{"compound": "orthorhombic MnSe", "space_group": "Cmc2_1", "system": "uniaxial [010] strain of +2%", "method": "PBEsol", "highest spin magnetic moment among all atomic sites [μB]": 3.928, "E_strain [meV per atom]": 0.670, "σ (uniaxial, tension positive) [GPa]": 0.573}
{"compound": "rhombohedral VO", "space_group": "R-3m", "method": "PBE", "highest spin magnetic moment among all atomic sites [μB]": 2.146}
{"compound": "hexagonal GdCuSn", "space_group": "P6_3mc", "system": "uniaxial [1-100] strain of +2%", "method": "PBEsol", "highest spin magnetic moment among all atomic sites [μB]": 7.177, "experimental value": "unstrained GdCuSn (P63mc): ordered moment 6 μB (polycrystal, for Gd, 4 K, neutron powder diffraction)"}
{"compound": "tetragonal VHfCN", "space_group": "P4/mmm", "method": "MS2", "remark": "doubtful", "highest spin magnetic moment among all atomic sites [μB]": 0.060}
{"compound": "orthorhombic V2Se5", "space_group": "Cmmm", "method": "LAK", "highest spin magnetic moment among all atomic sites [μB]": 1.288}
{"compound": "MgMnBr4", "system": "sheet", "method": "r2SCAN", "highest spin magnetic moment among all atomic sites [μB]": 4.516}
{"compound": "CdCr2S4 thiospinel", "system": "ferromagnetic", "method": "PBEsol+U", "highest spin magnetic moment among all atomic sites [μB]": 3.217, "experimental value": "CdCr2S4 (normal cubic spinel, Fd-3m): ordered moment 3 μB (single crystal, for Cr, 2 K, SQUID magnetometry)"}
{"compound": "calcite-type VBO3", "system": "+1% (0001) biaxial strain, out-of-plane dimension fixed", "method": "SCAN", "highest spin magnetic moment among all atomic sites [μB]": 1.906}
{"compound": "tetragonal GdRh4Al2Ge4", "space_group": "I-42m", "method": "PBE+U", "highest spin magnetic moment among all atomic sites [μB]": 6.900}
{"compound": "triclinic Li2NiW2O8", "space_group": "P-1", "system": "-1% biaxial strain parallel to (010)", "method": "PBE", "highest spin magnetic moment among all atomic sites [μB]": 1.563, "E_strain [meV per atom]": 1.692, "half-trace of the in-plane stress tensor (compression negative) [GPa]": -2.293, "experimental value": "unstrained Li2NiW2O8 (triclinic, P-1): ordered moment 1.8 μB (for Ni, 1.5 K, neutron powder diffraction)"}
{"compound": "orthorhombic BaMnFeO4", "space_group": "Cmc2_1", "method": "r2SCAN", "highest spin magnetic moment among all atomic sites [μB]": 3.890}
{"compound": "VNbS4", "system": "nanosheet, ε_biax = +4% in plane", "method": "HSE06", "highest spin magnetic moment among all atomic sites [μB]": 1.443}
{"compound": "HfMo2TiO8", "space_group": "P2/m", "system": "+1.5% uniaxial strain along [001], other dimensions held", "method": "HSE06", "highest spin magnetic moment among all atomic sites [μB]": 1.086}
{"compound": "monoclinic RuMoWTiO8", "space_group": "Pm", "method": "AM05", "remark": "doubtful", "highest spin magnetic moment among all atomic sites [μB]": 0.000}
{"compound": "orthorhombic ZnMn2O4", "space_group": "Imma", "system": "-1% biaxial strain parallel to (001)", "method": "PBE", "highest spin magnetic moment among all atomic sites [μB]": 4.063}
{"compound": "Cs2Ni2Cl3I3", "space_group": "Cm", "system": "spins ferromagnetic", "method": "HSE03", "highest spin magnetic moment among all atomic sites [μB]": 1.593}
{"compound": "orthorhombic Cs2LiVO4", "space_group": "Cmc2_1", "method": "r2SCAN", "highest spin magnetic moment among all atomic sites [μB]": 0.000}
{"compound": "tetragonal YCr9Si4", "space_group": "I4/mcm", "method": "PBE", "highest spin magnetic moment among all atomic sites [μB]": 0.000}
{"compound": "monoclinic SrFe3V4O12", "space_group": "C2/m", "method": "PBE+U", "highest spin magnetic moment among all atomic sites [μB]": 3.720}
{"compound": "monoclinic Ba2Hg3Ni7O14", "space_group": "C2/m", "method": "PBE+U", "highest spin magnetic moment among all atomic sites [μB]": 1.290}
{"compound": "spinel HgCr2S4", "system": "uniaxial [001] strain of +1.5%", "method": "r2SCAN", "highest spin magnetic moment among all atomic sites [μB]": 3.035, "experimental value": "unstrained HgCr2S4 (Fd-3m): ordered moment 2.71 μB (for Cr, 4.2 K)"}
{"compound": "westerveldite (FeAs)", "method": "PBE", "highest spin magnetic moment among all atomic sites [μB]": 0.923, "experimental value": "ordered moment 0.5 μB (MnP type, for Fe, double-helical spin order)"}
{"compound": "cubic ErNi4Ag", "space_group": "F-43m", "method": "r2SCAN", "highest spin magnetic moment among all atomic sites [μB]": 2.860}
{"compound": "tetragonal AgMnNbO4", "space_group": "P4_122", "method": "r2SCAN", "highest spin magnetic moment among all atomic sites [μB]": 4.480}
{"compound": "Ti4CrMoN6", "space_group": "C2/m", "method": "HSE06", "highest spin magnetic moment among all atomic sites [μB]": 2.273}
{"compound": "monoclinic Co5Al3O9F", "space_group": "Pm", "method": "PBE+U", "highest spin magnetic moment among all atomic sites [μB]": 2.740}
{"compound": "monoclinic BaAgCoF6", "space_group": "Cc", "method": "PBE+U", "highest spin magnetic moment among all atomic sites [μB]": 3.250}
{"compound": "Bi2TiFeO6", "space_group": "Amm2", "system": "-3% biaxial strain in the (001) plane", "method": "PBE", "highest spin magnetic moment among all atomic sites [μB]": 3.381, "E_strain [meV per atom]": 16.88, "half-trace of the in-plane stress tensor (compression negative) [GPa]": -5.542}
{"compound": "LaCrO3", "space_group": "Pnma", "method": "PBE0", "remark": "not the ground state", "highest spin magnetic moment among all atomic sites [μB]": 2.448, "experimental value": "ordered moment 2.8 μB (powder, for Cr, neutron diffraction)"}
{"compound": "LaV3O9", "space_group": "P21/m", "method": "r2SCAN", "highest spin magnetic moment among all atomic sites [μB]": 0.000}
{"compound": "orthorhombic Na2Fe5Bi", "space_group": "Cmcm", "method": "PBE", "highest spin magnetic moment among all atomic sites [μB]": 2.630}
{"compound": "rhombohedral AgCo7O8", "space_group": "R-3m", "system": "uniaxial [0001] strain of -1.5%", "method": "PBE", "highest spin magnetic moment among all atomic sites [μB]": 2.444, "E_strain [meV per atom]": 0.605, "σ (uniaxial, tension positive) [GPa]": -1.221}